Computed values

Calculations on a 2D form of Al2SeS with DFT (LDA) yield a lowest optical phonon at the zone centre (negative if imaginary) of 70.23 cm⁻¹. With PET-OMat-S (machine-learned potential), we obtain for tetragonal Pb2CsCl5 (I4/mcm) a volume of 32.8 Å³/atom. When it is measured, the volume is 30.19 Å³/atom (223 K, diffraction). Calculations on monoclinic hafnium trisulphide (P2_1/m) ((001) biaxial strain, ε = +4.5%) with PBE+D3(BJ) (remark: doubtful) yield a mean electronic relative permittivity of 7.201 and a long-wavelength refractive index (mean over directions) of 2.683. Calculations on trigonal SiNb2N3 (P-3m1) ((0001) biaxial strain, ε = -3.6%) with DFT-PBEsol yield a calculated band gap of 0.00 eV.